compound; symmetry; observed; method; rigidity modulus [GPa]; Young's modulus [GPa]; Poisson's ratio (μ); density [g/cc]; bulk modulus [GPa]; universal elastic anisotropy index
C₅H₉N₉O₂S; P1̄; -; r2SCAN+rVV10; 7.5; 19.7; 0.32; 1.73; 15.4; 8.4
SiO₂; Cc; "density = 2.27 g/cm³ (tridymite (monoclinic)); SiO2 (amorphous): Young's modulus = 70 GPa (293 K), Poisson's ratio = 0.17; SiO2 (amorphous, fused silica): shear modulus = 31.2 GPa (listed as c44 of the isotropic solid); SiO2 (rutile-type (stishovite), P42/mnm): bulk modulus = 302 GPa (ultrasonic interferometry)"; r²SCAN; 24.0; 52.3; 0.09; 2.22; 18.7; 2.1
AlCa₃N₃; Cmce; AlCa3N3 (monoclinic, P21/c): density = 2.993 g/cm³ (single crystal, calculated from X-ray cell); r²SCAN; 40.7; 109; 0.33; 3.16; 108; 2.2
ZnSc₄GeC₂; P6̄m2; -; r²SCAN; 59.0; 146; 0.24; 4.21; 93.0; 0.10
Ba2CuZn; P63/mmc; -; r2SCAN+rVV10; 4.5; 12.4; 0.37; 4.54; 15.0; 1.1
Sn₃InY₂; Cmmm; -; r²SCAN; 29.6; 76.7; 0.30; 6.94; 61.4; 0.40
ordered Hf₁.₅Ti₀.₅Ru; P4/mmm; -; r²SCAN; 81.3; 208; 0.28; 12.2; 154; 0.27
C₇H₁₀N₂; P2₁/c; -; r2SCAN+rVV10; 5.2; 13.5; 0.31; 1.24; 11.8; 3.8
Cu₅La₄BaO₁₂; P4/m; -; r²SCAN; 48.4; 129; 0.34; 6.92; 130; 0.96
C18H10BrFNNiS10; P1; -; r2SCAN+rVV10; 5.7; 14.9; 0.30; 1.99; 11.2; 3.4
CuHf₄Si₄; C2/m; -; r²SCAN; 105; 260; 0.23; 10.1; 161; 0.24
CuCdCl₄·4H₂O; P1̄; -; r2SCAN+rVV10; 12.0; 31.5; 0.32; 2.93; 27.2; 0.64